DFT results

hybrid DFT (HSE06) gives PbTi3O7 (space group No. 11) (+3% uniaxial strain parallel to [010]) a computed energy gap of 3.3 eV.
hybrid DFT (HSE06) gives MoNbSeTe3 (space group P3m1) a computed energy gap of 0.0 eV.
HISS gives Y3Pd2Cd (space group P4/mmm) a computed energy gap of 0.0 eV.
hybrid DFT (HSE06) gives MnAl6Ge2 (space group P-62m) (on the lattice of MnAl6Sn2) a computed energy gap of 0.0 eV.
PBE0-1/3 predicts that HgScAlSe2Te2 (space group No. 5) has a computed energy gap of 2.7 eV.
HSE06+D3 predicts that BiS2 (space group No. 12) has a computed energy gap of 1.8 eV. In the lab, it shows a band gap of 1.1 eV (monoclinic high-pressure phase, powder, UV-Vis-NIR spectroscopy).
PBEsol+DMFT predicts that YLuFe2CGe2 (space group No. 8) has a computed energy gap of 0.0 eV.
WC predicts that Sc2TaC2 (space group No. 15) has a computed energy gap of 0.0 eV.
hybrid DFT (HSE06) gives AgAu3Ge (space group C2/c) a computed energy gap of 0.0 eV.
DFT (r2SCAN) predicts that MnAl2TiO6 (space group No. 146) ((0001) in-plane biaxial strain of +0.5%) (remark: not the ground state) has a computed energy gap of 1.6 eV.
r2SCAN+D4 gives BiOF (space group R-3m) (+3% shear strain between [1-100] and [0001]) a computed energy gap of 3.5 eV. In the lab, unstrained BiOF (P4/nmm) shows a band gap of 3.64 eV (optical gap).
optPBE-vdW gives Cu5CoPd3Pt (space group Pmm2) a computed energy gap of 0.0 eV.